First-principles data

formula & space group & experimental value & method & mean atomic volume [A^3/atom] \\
\hline
SrP3 & C2/m & - & r²SCAN+rVV10 & 22.1 \\
calcium-ferrite-type CaGa2O4 & Pnma & CaGa2O4 (P21/c): volume 13.29 Å³/atom (diffraction) & r2SCAN & 10.3 \\